At the DFT-PBEsol level, La2RuAlO6 in P4/mmm (at 12 GPa) shows a N(E) within ~0.2 eV of E$_F$ of 0.330 states/eV per atom.
At the DFT-PBE level, PtPdSi2 in P21/m (-1% uniaxial strain along [100]) shows a N(E) within ~0.2 eV of E$_F$ of 0.234 states/eV per atom.
According to rVV10, monoclinic RuIr$_5$ in C2/m (-3.6% uniaxial strain along [001], other dimensions held) has a N(E) within ~0.2 eV of E$_F$ of 0.804 states/eV per atom.
According to DFT-PBEsol, LaRu3As2 in P6/mmm (+1.6% biaxial strain in the (0001) plane) has a N(E) within ~0.2 eV of E$_F$ of 0.654 states/eV per atom and a mean in-plane normal stress in the tension-positive convention of 3.791 GPa.
At the r2SCAN+rVV10 level, monoclinic Ni$_4$GeSi$_3$ in Pm shows a N(E) within ~0.2 eV of E$_F$ of 0.260 states/eV per atom.
At the DFT-PBE level, bcc Fe in Im-3m shows a N(E) within ~0.2 eV of E$_F$ of 0.944 states/eV per atom, an average v$_F$ of 4.126 10⁵ m/s, a spin polarisation of the electronic states near the Fermi level of 46.30 % and a highest spin moment of any atom of 2.170 μB. Experimentally, it has an ordered moment of 2.18 μB (for Fe, spin moment, 3d plus 4s, neutron diffraction).
According to optB88-vdW, InGa3P3Sb in Pmm2 (+2.4% uniaxial strain along [100]) has a N(E) within ~0.2 eV of E$_F$ of 0.012 states/eV per atom, an elastic strain energy of 3.936 meV/atom and a uniaxial stress σ (positive in tension) of 2.089 GPa.
According to DFT (LDA), Cu in Fm-3m has a N(E) within ~0.2 eV of E$_F$ of 0.276 states/eV per atom, an average v$_F$ of 11.55 10⁵ m/s, a Hill-averaged shear modulus G$_H$ of 59.96 GPa, a Hill Young's modulus E$_H$ of 163.2 GPa, an elastic modulus C$_{11}$ of 233.1 GPa and an elastic modulus C$_{12}$ of 177.4 GPa. When Cu (Fm-3m) is measured, the shear modulus is 45 GPa (fcc), the Young's modulus is 125 GPa (annealed), the C11 is 176 GPa (single crystal, 0 K) and the C12 is 121.4 GPa (single crystal, 300 K).
According to DFT-PBEsol, cubic AgNi$_2$Al in F$\bar{4}$3m (at 6 GPa) has a N(E) within ~0.2 eV of E$_F$ of 0.547 states/eV per atom and an average v$_F$ of 5.834 10⁵ m/s.
At the DFT-PBE level, orthorhombic HfZrSiGe in Pmm2 shows a N(E) within ~0.2 eV of E$_F$ of 0.417 states/eV per atom.
According to PW91, PdFe in Pm-3m (remark: not the ground state) has a N(E) within ~0.2 eV of E$_F$ of 1.371 states/eV per atom, an average v$_F$ of 2.955 10⁵ m/s, a spin polarisation of the electronic states near the Fermi level of -83.43 % and a highest spin moment of any atom of 3.021 μB. In experiments on PdFe (CuAuI type, P4/mmm), the ordered moment is 2.85 μB (for Fe).
According to DFT-PBEsol, rhombohedral V$_2$WMo$_2$C$_5$ in R$\bar{3}$m (on the lattice of V2WNb2C5) has a N(E) within ~0.2 eV of E$_F$ of 0.501 states/eV per atom.
At the DFT-PBEsol level, GeSi2C2Sn in Imm2 (at 9 GPa) shows a N(E) within ~0.2 eV of E$_F$ of 0.224 states/eV per atom.
At the rSCAN level, tetragonal ScGa$_2$AlO$_6$ in P4/mmm (at 3 GPa) shows a N(E) within ~0.2 eV of E$_F$ of 0.529 states/eV per atom.
At the DFT-PBEsol level, tetragonal MnNi$_3$ in P4/mmm shows a N(E) within ~0.2 eV of E$_F$ of 1.272 states/eV per atom, an average v$_F$ of 1.901 10⁵ m/s, a spin polarisation of the electronic states near the Fermi level of 43.98 % and a highest spin moment of any atom of 2.819 μB. Experiment gives MnNi3 (Pm-3m) an ordered moment of 3.2 μB (for Mn, ordered alloy).
At the DFT-PBEsol level, VNbN in P3m1 shows a N(E) within ~0.2 eV of E$_F$ of 0.474 states/eV per atom and an average v$_F$ of 4.595 10⁵ m/s.
According to DFT-PBEsol, tetragonal Mn$_6$ZnSnC$_2$ in P4/mmm (+3.6% uniaxial strain along [100]) has a N(E) within ~0.2 eV of E$_F$ of 0.890 states/eV per atom, a spin polarisation of the electronic states near the Fermi level of -33.35 %, a highest spin moment of any atom of 1.705 μB, an elastic strain energy of 15.66 meV/atom and a uniaxial stress σ (positive in tension) of 11.44 GPa.
At the DFT-PBEsol level, tetragonal Ba$_2$TaSnO$_6$ in P4/mmm (-1.2% biaxial strain in the (100) plane) (remark: doubtful) shows a N(E) within ~0.2 eV of E$_F$ of 0.124 states/eV per atom.
According to DFT-PBEsol, trigonal HfNb$_2$N$_3$ in P$\bar{3}$m1 has a N(E) within ~0.2 eV of E$_F$ of 0.418 states/eV per atom.
According to WC, tetragonal In$_3$N$_2$Sb in I$\bar{4}$m2 has a N(E) within ~0.2 eV of E$_F$ of 0.273 states/eV per atom.
According to DFT-PBE, nickeline (nickel arsenide) (-1.6% biaxial strain in the (0001) plane) has a N(E) within ~0.2 eV of E$_F$ of 0.546 states/eV per atom, an elastic strain energy of 5.071 meV/atom and a mean in-plane normal stress in the tension-positive convention of -3.668 GPa.
At the DFT-PBE level, K2AgMnF6 in Fm-3m shows a N(E) within ~0.2 eV of E$_F$ of 0.204 states/eV per atom, a spin polarisation of the electronic states near the Fermi level of 100 % and a highest spin moment of any atom of 3.701 μB.
According to AM05, cubic IrCuAl in F$\bar{4}$3m has a N(E) within ~0.2 eV of E$_F$ of 0.452 states/eV per atom and an average v$_F$ of 4.954 10⁵ m/s.
At the DFT-PBE level, Ni2PI in P3m1 shows a N(E) within ~0.2 eV of E$_F$ of 0.988 states/eV per atom and an average v$_F$ of 2.517 10⁵ m/s.
According to DFT (LDA), rhombohedral AgCu$_2$Sn in R$\bar{3}$m (at 4.5 GPa) has a N(E) within ~0.2 eV of E$_F$ of 0.215 states/eV per atom.
According to DFT-PBEsol, orthorhombic Na$_3$SbAs$_2$Cl$_2$ in Fmm2 (at 6 GPa) (remark: doubtful) has a N(E) within ~0.2 eV of E$_F$ of 0.323 states/eV per atom.
At the DFT-PBEsol level, hexagonal InAl$_3$ in P6$_3$/mmc (remark: doubtful) shows a N(E) within ~0.2 eV of E$_F$ of 0.383 states/eV per atom.
According to DFT-PBE, hexagonal NbMoS$_4$ in P$\bar{6}$m2 has a N(E) within ~0.2 eV of E$_F$ of 0.422 states/eV per atom.
According to WC, cubic MnCoSn$_2$ in Fm$\bar{3}$m (-2.4% biaxial strain in the (111) plane, other dimensions held) (remark: not the ground state) has a N(E) within ~0.2 eV of E$_F$ of 0.750 states/eV per atom, an average v$_F$ of 2.259 10⁵ m/s, a spin polarisation of the electronic states near the Fermi level of 51.22 % and a highest spin moment of any atom of 0.375 μB.
At the r2SCAN+rVV10 level, monoclinic MnBiTe$_3$ in C2/m (remark: doubtful) shows a N(E) within ~0.2 eV of E$_F$ of 0.188 states/eV per atom.
According to DFT-PBE, Sr₂TiReO₆ in Fm-3m has a N(E) within ~0.2 eV of E$_F$ of 0.415 states/eV per atom, a highest spin moment of any atom of 0.002 μB and a spin polarisation of the electronic states near the Fermi level of 12.03 %.
At the DFT-PBEsol level, orthorhombic PtPdGeSi in Pmn2$_1$ shows a N(E) within ~0.2 eV of E$_F$ of 0.234 states/eV per atom.